At the r2SCAN level, rhombohedral elemental bismuth (ε_biax = -0.5% in the (0001) plane) shows an average DOS within approximately ±0.2 eV of the Fermi level of 0.079 states/eV per atom, an energy relative to the unstrained structure of 0.401 meV atom⁻¹ and a mean in-plane stress σ∥ (positive = tensile) of -0.324 GPa.
At the LDA level, Ni4O8PbTi (space group F-43m) (in the unit cell of Ni4TiGeO8) shows a computed E_gap of 0.00 eV.
According to r2SCAN, MoWO5 (space group Amm2) (remark: doubtful: it includes the strain energy of another functional's geometry) has an enthalpy of formation of -2.16 eV/atom.
According to PBEsol, trilithium bismuthide (Li3Bi) (space group P63/mmc) (uniaxial [11-20] strain of +0.8%) (remark: without LO-TO splitting) has a maximum zone-center phonon frequency (no LO-TO splitting) of 405 cm⁻¹.
At the r2SCAN level, O5TiW (space group Pm) shows an average DOS within approximately ±0.2 eV of the Fermi level of 0.049 states/eV per atom.
At the LDA level, BiSe3 (space group P4/mmm) shows a mean atomic volume of 24.6 Å³ per atom.
At the PBE level, wurtzite GeC (space group P63mc) (remark: without LO-TO splitting) shows a maximum zone-center phonon frequency (no LO-TO splitting) of 734 cm⁻¹.
According to PBEsol, chromium monoantimonide (CrSb) (space group F-43m) (at 10 GPa) has a mean atomic volume of 24.0 Å³ per atom. In the lab, CrSb (P63/mmc) at ambient pressure shows a volume of 19.88 Å³/atom (diffraction).
At the PBE level, CHfNZr (space group R3m) shows an enthalpy of formation of -1.42 eV/atom.
According to PBE, C2NbSi (space group P3m1) has an enthalpy of formation of 0.05 eV/atom.
According to PBEsol, InN4Sc2Y (space group Cm) (uniaxial [100] strain of +0.5%) has a lattice parameter a of 21.32 Å, a cell length b of 3.280 Å, a c lattice constant of 5.686 Å, a D_calc of 5.865 g/cm3, an avg. NN distance rNN of 2.275 Å and a shortest center-to-vertex distance in the Sc coordination polyhedron of 2.216 Å.
At the PBEsol level, manganese disulphide (MnS2) (space group Pnma) shows a mean atomic volume of 15.6 Å³ per atom. Experimentally, MnS2 (Pa-3) has a volume of 18.76 Å³/atom (diffraction).